r²SCAN run on monoclinic Sr2Bi2O2Te3 (C2/m) (remark: doubtful) finished: hole effective mass (harmonic mean over directions) = 0.277 m₀
LDA run on rhombohedral MgHgS2 (R-3m), neutral Mg-site vacancy, vs. pure elements, 28 atoms/cell (remark: doubtful: it includes the strain energy of another functional's geometry) finished: formation energy E_f = 5.93 eV
r²SCAN run on orthorhombic zinc metavanadate (ZnV2O6) (Amm2), neutral Zn antisite on the vanadium site (7-fold site), 36 atoms per supercell (remark: doubtful: the moment doesn't fit the electron count, so bands are partly filled on this k-mesh) finished: net spin magnetic moment per cell = 2.78 μ_B, maximum local spin moment = 1.527 μ_B
mBEEF run on cubic MnRuNiGa (F-43m), (110)-oriented surface, 8.3 Å thick layer finished: magnetization M = 1.08 μB per atom
SevenNet-l3i5+D3(BJ) (machine-learned potential) run on monoclinic Mg2SnGeN4 (Pc), neutral N-site vacancy (site 2 of 4), vs. pure elements, 32 atoms/cell finished: formation energy E_f = 2.66 eV
GGA-PBEsol run on monoclinic ZrTiMo2C4 (C2/m) finished: lattice constant a = 10.34 Å, b-axis length = 3.084 Å, c lattice constant = 5.417 Å, D_calc = 7.393 g cm⁻³, mean nearest-neighbor separation = 2.143 Å, ∠(a, c) of the conventional cell = 99.73 degrees
LDA run on monoclinic TaCoTe2 (P21/c), two-dimensional structure, 2L finished: WF = 4.56 eV
GGA-PBEsol run on HfPd2P2 (P-3m1), (11-20) surface, 5.8 Å film finished: specific surface energy = 1.37 J m⁻²
r2SCAN+SOC run on monoclinic Hf10PtSb5 (C2), neutral interstitial H, vs. pure elements, 32 atoms/cell (remark: doubtful: it includes the strain energy of another functional's geometry) finished: formation energy E_f = -0.71 eV
HSE run on Zr6FeCo5 (Cmmm), (010) surface, 20.0 Å film finished: near-Fermi-level density of states (DOS, window half-width ≈ 0.2 eV) = 0.437 states/eV per atom, near-E_F spin polarization = 16.49 %, maximum local spin moment = 2.236 μ_B
HSE run on cubic HfFeRhAl (F-43m), (110)-oriented surface, 8.6 Å thick layer finished: computed bandgap = 0.00 eV
HSE run on tetragonal Na3AuO2 (P42/mnm), (100)-oriented surface, 4.8 Å thick layer finished: specific surface energy = 0.52 J m⁻²
GGA-PBEsol run on Bi2S2Se (Immm) finished: ΔE_f = -0.33 eV/atom
LDA run on In2GaSe3 (C2/m), Pb substituting for Ga, 1 in 6 (remark: doubtful: it includes the strain energy of another functional's geometry) finished: ΔE_sub = 0.90 eV
HISS run on Gd2ZnO4 (C2/m), Li substituting for Zn, 1 in 4 finished: computed largest E_g near the Fermi energy = 2.724 eV, computed energy separation between the highest filled and lowest empty states = 2.712 eV, net spin magnetic moment per cell = 55 μ_B, maximum local spin moment = 6.923 μ_B
r2SCAN+rVV10 run on Pd4In3 (R-3), Zn substituting for In, 1 in 12 (remark: doubtful: it includes the strain energy of another functional's geometry) finished: ΔE_sub = 0.19 eV
HSE run on NbW (P4/nmm), neutral Nb vacancy, 32-atom cell finished: near-Fermi-level density of states (DOS, window half-width ≈ 0.4 eV) = 0.611 states/eV per atom
rev-vdW-DF2 run on triclinic BaPt2InSn (P-1), neutral interstitial C, 30 atoms per supercell finished: near-Fermi-level density of states (DOS, window half-width ≈ 0.4 eV) = 0.535 states/eV per atom
MACE-MPA-0 (machine-learned potential) run on monoclinic Ga4AlBN4Bi2 (Cm) (remark: doubtful: it relaxed to a cell whose proportions differ from the given one's by over 8%) finished: ΔE_f = -0.04 eV/atom
HSE run on MoP (P-6m2), F substituting for P, 5.56% F finished: near-Fermi-level density of states (DOS, window half-width ≈ 0.4 eV) = 0.327 states/eV per atom
mBEEF run on rhombohedral Y8SnSb3Te4 (R-3m), neutral Te antisite on the Sb site, 32 atoms per supercell finished: near-Fermi-level density of states (DOS, window half-width ≈ 0.4 eV) = 0.377 states/eV per atom
WC run on orthorhombic Sc6Ru3Ir2 (Immm) finished: near-Fermi-level density of states (DOS, window half-width ≈ 0.4 eV) = 0.583 states/eV per atom
rMS-RPBEl run on AlB2-type chromium diboride, Ga at the Cr position, substitution level 1/8 (remark: doubtful: it includes the strain energy of another functional's geometry) finished: ΔE_sub = 3.05 eV
GGA-PBEsol run on Y4Ru2Ag, (0001) film, about 8 Å thick (on the ordered crystal's own axes), with Gd for the outermost Y finished: WF = 2.58 eV
mBEEF run on ScZr4In (Cmmm), (010) surface, 7.1 Å film (remark: doubtful: it includes the strain energy of another functional's geometry) finished: specific surface energy = 1.88 J m⁻²
r2SCAN+SOC run on hexagonal ZrNb3N4 (P-6m2), B at the N position (next to 6 Nb), substitution level 1/16 finished: ΔE_sub = 1.88 eV
GGA-PBEsol run on orthorhombic CaTi2O4 (Cmcm) finished: near-Fermi-level density of states (DOS, window half-width ≈ 0.4 eV) = 0.418 states/eV per atom
MACE-MPA-0 (machine-learned potential) run on tetragonal Fe2ZnGa (P4/mmm), neutral Fe-site vacancy, vs. pure elements, 32 atoms/cell finished: formation energy E_f = 0.67 eV
rev-vdW-DF2 run on bismuthinite (Bi2S3) (Pnma) finished: electron effective mass m* = 0.51 m₀; vs measured: electron mass = 0.76 m_e (polycrystal, 3.4e+19 carriers per cm³, 295 K)
GGA-PBEsol run on rhombohedral sodium niobium oxide (NaNbO3) (R3c), Cd at the Na position, substitution level 1/8 finished: lattice constant a = 5.485 Å, c lattice constant = 13.63 Å, average distance from the dopant site to its 6 nearest neighbors = 2.451 Å, relative change in volume per atom = -0.790 %
HSE run on trigonal InAl5Sb6 (P3m1) finished: computed largest E_g near the Fermi energy = 1.462 eV, computed energy separation between the highest filled and lowest empty states = 1.462 eV
r²SCAN run on monoclinic ZrTi2Nb6 (C2/m), (100)-oriented surface, 9.6 Å thick layer finished: near-Fermi-level density of states (DOS, window half-width ≈ 0.2 eV) = 1.310 states/eV per atom